hexagonal tantalum disilicide / GGA-PBEsol / phonon-induced electrical resistivity parallel to the basal plane at 300 K 40.33 μΩ-cm / c-axis ρ_e-ph at 300 K 22.53 μΩ-cm / electron-phonon coupling constant λ 0.382 / electron mean free path λ (300 K) 7.609 nm [experimental value: resistivity 40.1 μΩ cm (CrSi2 type, single crystal, in the basal plane, 298 K), resistivity 20.2 μΩ cm (CrSi2 type, single crystal, along c, 298 K)]
Pb3GeO in Imma / BEEF-vdW / V/N 26 Å3/atom
Cd2HgZnS4 in P-4m2 / GGA-PBEsol (remark: without LO-TO splitting) / top zone-centre optical mode 298 1/cm
ordered Rb0.5Li0.5CuBr2 in I222 / GGA-PBEsol / K_0 11 GPa
ZnHg5Se2Te4 in Cm, at 2 GPa / r²SCAN / V/N 31 Å3/atom
Rb2SF4Br2 in I4/mmm, on the lattice of Rb2SeF4Br2 / r²SCAN / mean nearest-neighbour (NN) spacing 2.227 angstrom / mean S-site bond distance (CN = 4) 1.829 angstrom
MoNi in Pmma / r²SCAN+rVV10 / electronic density of states near the Fermi level (within about 0.2 eV) 0.842 states/eV per atom / mean carrier speed at the Fermi energy 3.384 10⁵ m/s
BS (boron monosulfide) in Fmm2 / HSE06+D3 / lowest zone-centre optic mode frequency (negative when imaginary) 201.3 1/cm
ordered Sn0.6Si0.4 in R3m / r²SCAN+D3(BJ)-ATM / V/N 28 Å3/atom
rhombohedral germanium telluride / HSE06 / V/N 28 Å3/atom [experimental value: GeTe (Fm-3m): volume 27.27 Å³/atom (diffraction)]
ZrNbO4F in P2221 / r²SCAN / V/N 13 Å3/atom
TaNiCu in P-6m2 / MACE-MPA-0 (machine-learned potential) / lowest zone-centre optic mode frequency (negative when imaginary) 89.33 1/cm
NaCd2AlS4 in I-42m / HSE06 / lowest zone-centre optic mode frequency (negative when imaginary) 64.96 1/cm
AuAgIn3Sn in Pmm2, under 4.5 GPa / GGA-PBEsol / V/N 22 Å3/atom
Mo (molybdenum) in P6/mmm / SevenNet-0 (machine-learned potential) (remark: without LO-TO splitting) / top zone-centre optical mode 130 1/cm
Cd2Sn3O8 in C2/m, under 6 GPa / GGA-PBEsol / lowest zone-centre optic mode frequency (negative when imaginary) 98.78 1/cm / average high-frequency dielectric constant 4.428 / long-wavelength index of refraction (isotropic average) 2.104